First-principles data

Crystal, Symmetry, Case, experimental value, Method, Average volume per atom [A^3/atom]
ordered GaTe0.5Se0.5, No. 187, -2.4% uniaxial strain along [11-20], -, rVV10, 28.2
Ga2GeO5, Cmcm, -, -, HISS, 10.5
SnBr2I2, No. 15, at 3 GPa, -, SevenNet-0+D3(BJ) (machine-learned potential), 33.5
calcium lead bismuth oxide (Ca2Pb3Bi2O2), No. 115, -, -, DFT-HSE06, 26.2
titanium copper silicide (TiCu2Si), No. 216, -, -, DFT-HSE06, 13.1
SnGeSi4, Imm2, at 2 GPa, -, PET-OMat-S (machine-learned potential), 22.6
GaB2P3, No. 156, +0.8% biaxial strain in the (0001) plane, -, DFT-r2SCAN, 14.5
Hg2SnGeAs4, No. 82, -, -, DFT-r2SCAN, 26.9
In5PAs3Sb, No. 160, -, -, PET-OMat-S (machine-learned potential), 30.3
Ga4Se5S, Cm, -, -, DFT-HSE06, 27.7
Cd2P2O7, No. 12, -, "Cd2P2O7 (P-1): volume = 12.12 Å³/atom (292 K, diffraction)", MACE-MPA-0 (machine-learned potential), 13.0
Pt2Ge2TeS, P21, at 5 GPa, -, DFT-HSE06, 18.2
Ta3Ge5As, No. 5, -, -, PET-OMat-S (machine-learned potential), 16.6
molybdenum tungsten nitride (MoW2N6), No. 21, -, -, BEEF-vdW, 21.2
Hg2Zn2Se3Te, No. 8, -1.2% biaxial strain in the (001) plane, -, PET-MAD-S 1.6 (machine-learned potential), 27.2
B2PSb, No. 160, +0.5% uniaxial strain along [0001], -, DFT-PBEsol, 14.8